Formula, Space group, System, Method, Remark, ω_max(Γ) [1/cm], measured
SnCuPdAg, I-4m2, -, HSE06 hybrid DFT, without LO-TO splitting, 171, -
AlMnTe, F-43m, on the lattice of MnRhTe, DFT (PBEsol), without LO-TO splitting, 290, -
Mg2CaH6, P4/mmm, "+2.4% biaxial strain in the (110) plane, other dimensions held", DFT (PBEsol), without LO-TO splitting, 1576, -
ScInS3, R3c, -, r2SCAN meta-GGA, without LO-TO splitting, 344, -
MgSrBaP2, Cmc21, -, r2SCAN meta-GGA, without LO-TO splitting, 307, -
1T-SiTe2, P-3m1, +1% uniaxial strain along [11-20], HSE06+D3(BJ), without LO-TO splitting, 364, -
CdLa2O2, I4/mmm, -, DFT (PBEsol), without LO-TO splitting, 383, -
NOClF4, I4cm, at 4.5 GPa, PET-OMAD-S+D3(BJ) (machine-learned potential), without LO-TO splitting, 2232, -
Sc5SbAs4, Immm, -, PET-OMAD-S (machine-learned potential), without LO-TO splitting, 294, -
Al4W2La, I4/mmm, -, MACE-MPA-0 (machine-learned potential), without LO-TO splitting, 245, -
Ga4AsBi3, I-42m, on the lattice of Ga4AsSb3, r2SCAN meta-GGA, without LO-TO splitting, 259, -
Ni4ScSb, F-43m, -, DFT (PBEsol), without LO-TO splitting, 358, -
PbGaSc3, Pm-3m, -, DFT-LDA, without LO-TO splitting, 363, -
shcherbinaite (V2O5), -, "+3% biaxial strain in the (100) plane, other dimensions held", r2SCAN meta-GGA, without LO-TO splitting, 1057, "unstrained V2O5 (layered V2O5 (PDF 41-1426), Pmmn): highest zone-centre phonon = 996 cm⁻¹ (powder, operando Raman spectroscopy)"
CsBaSrO6I, R3, -, r2SCAN meta-GGA, doubtful; without LO-TO splitting, 696, -
AlYLi2SeS3, Pm, -, r2SCAN meta-GGA, without LO-TO splitting, 376, -